Within HSE06 hybrid DFT, tetragonal yttrium niobate in I4₁/a, no. 88 is found to have a computed band gap of 5.45 eV. Measurements on YNbO4 (monoclinic fergusonite, C2/c) find a band gap of 4.55 eV (powder, UV-vis diffuse reflectance).
Within r2SCAN meta-GGA, Li₇Cu₂Ga intermetallic in Imma, no. 74 is found to have a computed band gap of 0.00 eV.
magnesium zinc oxide (Mg₄ZnO₅) in C2/m, no. 12 was studied in r²SCANh, where its computed band gap equals 5.35 eV.
lanthanum manganese antimonide (LaMnSb) in P4/nmm, no. 129 was studied in r2SCAN meta-GGA, where its computed band gap equals 0.00 eV.
silver rhodium fluoride (AgRhF₄) in Cmmm, no. 65 was studied in r2SCAN meta-GGA, where its computed band gap equals 1.16 eV.
Within r2SCAN meta-GGA, barium dysprosium oxide (Ba₃Dy₄O₉) in P-62c, no. 190 (remark: 4f levels left out) is found to have a computed band gap of 3.60 eV.
Ca3Cu2Al7 in R-3m was studied in r2SCAN meta-GGA, where its computed band gap equals 0.00 eV.
YSiTe₃ in R-3, no. 148 was studied in HSE06 hybrid DFT, where its computed band gap equals 1.60 eV.